Simulation summary

[DD-RSH-CAM with spin-orbit coupling] Sr2ScGaO5 [Ima2]: calculated band gap = 6.00 eV
[PBEsol ΔSCF, scaled to measurement] TlLaP2S6 [P21/c]: estimated energy of Ce³⁺'s lowest 4f-5d absorption = 3.56 eV